At the GGA-PBEsol level, K2Sb2Al2O7 (P-3m1) shows a relative permittivity ε_r (electronic contribution, averaged over directions) of 3.207, an orientationally averaged refractive index in the long-wavelength limit of 1.791 and a signed birefringence (n_ε − n_ω) of -0.120.

At the GGA-PBEsol level, rutile-type BeF2 (P42/mnm) shows a relative permittivity ε_r (electronic contribution, averaged over directions) of 2.300, an orientationally averaged refractive index in the long-wavelength limit of 1.517 and a signed birefringence (n_ε − n_ω) of 0.013. In experiments on BeF2 (amorphous), the refractive index is 1.275 (at 589 nm).

At the GGA-PBEsol level, BN (F-43m) shows a relative permittivity ε_r (electronic contribution, averaged over directions) of 4.632, an orientationally averaged refractive index in the long-wavelength limit of 2.152 and a signed birefringence (n_ε − n_ω) of 0.000. Measurements on it find an electronic permittivity of 4.5 (zincblende) and a refractive index of 2.1 (zincblende, 300 K). Measurements on BN (hexagonal layered (hBN), P63/mmc) find a size of the birefringence of 0.9 (single crystal, at 250 nm, optically negative, imaging spectroscopic ellipsometry).

According to PBE+D3(BJ), B2 CsF has a relative permittivity ε_r (electronic contribution, averaged over directions) of 2.602, an orientationally averaged refractive index in the long-wavelength limit of 1.613 and a signed birefringence (n_ε − n_ω) of 0.000. In the lab, CsF (Fm-3m) shows an electronic permittivity of 2.17 (low temperature). In the lab, CsF (phase not stated) shows a refractive index of 1.478 (at 589 nm, coordination number 6).

According to GGA-PBEsol, InAlN2 (P3m1) (+0.75% uniaxial strain along [0001]) (remark: doubtful) has a relative permittivity ε_r (electronic contribution, averaged over directions) of 6.519.

At the GGA-PBEsol level, InAlO3 (I4/mcm) (remark: doubtful) shows a relative permittivity ε_r (electronic contribution, averaged over directions) of 5.274.

At the LDA level, Cd3ZnS4 (P-43m) (remark: doubtful) shows a relative permittivity ε_r (electronic contribution, averaged over directions) of 6.531.

At the GGA-PBEsol level, GeSnO4 (Cmmm) (remark: doubtful) shows a relative permittivity ε_r (electronic contribution, averaged over directions) of 4.647 and an orientationally averaged refractive index in the long-wavelength limit of 2.156.

According to LDA, NaK3S2 (Fd-3m) (on the lattice of NaAg3S2) (remark: doubtful) has a relative permittivity ε_r (electronic contribution, averaged over directions) of 5.100 and an orientationally averaged refractive index in the long-wavelength limit of 2.258.

At the GGA-PBEsol level, rock-salt LiBr (Fm-3m) shows a relative permittivity ε_r (electronic contribution, averaged over directions) of 3.565, an orientationally averaged refractive index in the long-wavelength limit of 1.888 and a signed birefringence (n_ε − n_ω) of 0.000. As measured, it has an electronic permittivity of 3.16 (293 K) and a refractive index of 1.784 (at 589.3 nm).

According to GGA-PBE, 3C-SiC (F-43m) has a relative permittivity ε_r (electronic contribution, averaged over directions) of 6.956, an orientationally averaged refractive index in the long-wavelength limit of 2.637 and a signed birefringence (n_ε − n_ω) of 0.000. As measured, SiC (F-43m) has an electronic permittivity of 6.52 (3C) and a refractive index of 2.7 (3C, 300 K). As measured, SiC (6-layer polytype, P63mc) has a size of the birefringence of 0.043 (at 589 nm, Thibault's sodium-light value).

According to GGA-PBEsol, zinc-blende GeC (F-43m) (+2% biaxial strain in the (001) plane) has a relative permittivity ε_r (electronic contribution, averaged over directions) of 8.165, an orientationally averaged refractive index in the long-wavelength limit of 2.857 and a signed birefringence (n_ε − n_ω) of -0.051.

At the GGA-PBE level, zinc-blende AlP (F-43m) (on the lattice of GaP) shows a relative permittivity ε_r (electronic contribution, averaged over directions) of 8.140, an orientationally averaged refractive index in the long-wavelength limit of 2.853 and a signed birefringence (n_ε − n_ω) of 0.000. Experimentally, unstrained AlP (F-43m) has an electronic permittivity of 7.54 and a refractive index of 3.03 (near the band gap wavelength).

At the GGA-PBEsol level, chalcopyrite MgSiP2 (I-42d) ([001] axis strained by +1.6%, remaining dimensions unchanged) (remark: doubtful) shows a relative permittivity ε_r (electronic contribution, averaged over directions) of 8.854 and an orientationally averaged refractive index in the long-wavelength limit of 2.975. In experiments on unstrained MgSiP2 (I-42d), the electronic permittivity is 7.622 (single crystal, along c, ellipsometry).

At the GGA-PBEsol level, Al5InSb6 (P31m) (remark: doubtful) shows a relative permittivity ε_r (electronic contribution, averaged over directions) of 12.25 and an orientationally averaged refractive index in the long-wavelength limit of 3.501.

According to PBE+D3(BJ), Hf2SSe3 (P3m1) (remark: doubtful) has a relative permittivity ε_r (electronic contribution, averaged over directions) of 12.05.